DFT results

| crystal | space group | theory | ΔEf [eV/atom] | experimental value |
|---|---|---|---|---|
| Ag1 La1 O2 | R-3m | BEEF-vdW | -2.26 | - |
| Er2NiBi2 | P-4m2 | DFT (r2SCAN) | -0.84 | - |
| lutetium tellurate | P321 | DFT (r2SCAN) | -2.75 | - |
| Ba3 Sc1 Te5 | P63/mcm | r2SCAN+rVV10 | -1.83 | - |
| cubic perovskite BaMoO3 | Pm-3m | DFT (r2SCAN) | -2.64 | formation enthalpy = -1227 kJ/mol, or -2.543 eV per atom (give or take 0.031, at 298 K, by bomb calorimetry and emf) |
| thulium(III) sulfide | R-3c | DFT (r2SCAN) | -2.39 | - |
| Br4 In3 Rb1 | P-1 | r2SCAN+rVV10 | -1.03 | - |
| Cs1 Cu1 Ni1 Se2 | I-4m2 | DFT-PBE | -0.50 | - |